{"compound": "MoSi6W2", "space_group": "C222", "system": "(001) facet, 19.9 Å film", "method": "GGA-PBEsol", "work function φ [eV]": 4.33}
{"compound": "AlV2Zn", "space_group": "P4/mmm", "system": "(110) facet, 5.5 Å film", "method": "GGA-PBE", "work function φ [eV]": 3.70}
{"compound": "O4TaW", "space_group": "I4_1md", "system": "(110) facet, 9.8 Å film", "method": "GGA-PBE", "work function φ [eV]": 4.88}
{"compound": "CoNiPdSi6", "space_group": "Imm2", "system": "(100) facet, 7.7 Å film", "method": "r²SCAN", "work function φ [eV]": 4.94}
{"compound": "Al2CoNi", "space_group": "P2_1", "system": "(001) facet, 9.1 Å film", "method": "GGA-PBE", "work function φ [eV]": 4.41}
{"compound": "cupric oxide", "space_group": "P4_2/mmc", "system": "(101) facet, 7.6 Å film", "method": "vdW-DF-cx", "work function φ [eV]": 5.50, "observed": "CuO (C2/c): work function 5.34 eV (photoelectric threshold of semiconductor, surface possibly not fully clean)"}
{"compound": "RuFe2Ni", "space_group": "P4/mmm", "system": "(110) surface, 6.3 Å film", "method": "GGA-PBE", "work function φ [eV]": 4.84}
{"compound": "GeSiTh2", "system": "thin (010)-oriented layer, about 12 Å thick (on the ordered crystal's own axes), with Zr for the outermost Th", "method": "r²SCAN", "work function φ [eV]": 3.90}
{"compound": "MoSi4W", "system": "thin (100)-oriented layer, about 8 Å thick ({001} on the underlying tetragonal axes), with Ge for the outermost Si", "method": "GGA-PBEsol", "work function φ [eV]": 4.49}
{"compound": "Ga2InAsSb2", "space_group": "I-4m2", "system": "(100) surface, 8.3 Å film", "method": "GGA-PBEsol", "work function φ [eV]": 4.43}
{"compound": "B2 CoHf", "system": "(110) facet, 11.1 Å film", "method": "GGA-PBEsol", "work function φ [eV]": 4.02}
{"compound": "GeSiTi", "space_group": "Fdd2", "system": "(010) facet, 10.8 Å film", "method": "r²SCAN", "work function φ [eV]": 3.89}
{"compound": "vanadium nitride", "space_group": "F-43m", "system": "(110) facet, 10.8 Å film", "method": "GGA-PBE", "work function φ [eV]": 4.62, "observed": "VN (Fm-3m): work function 2.75 eV (thermionic emission)"}
{"compound": "iron", "space_group": "Fm-3m", "system": "(111) facet, 3.9 Å film", "method": "r²SCAN", "remark": "doubtful", "work function φ [eV]": 5.18, "observed": "Fe (Im-3m): work function 4.81 eV ((111) face)"}
{"compound": "MnP-type nickel monosilicide", "space_group": "Pnma", "system": "(001) facet, 8.4 Å film", "method": "GGA-PBEsol", "work function φ [eV]": 4.59, "observed": "NiSi (Pnma): work function 4.84 eV (approximate value)"}
{"compound": "silver", "system": "thin (001)-oriented layer, about 10 Å thick, with Ni for the outermost Ag", "method": "GGA-PBE", "work function φ [eV]": 4.60}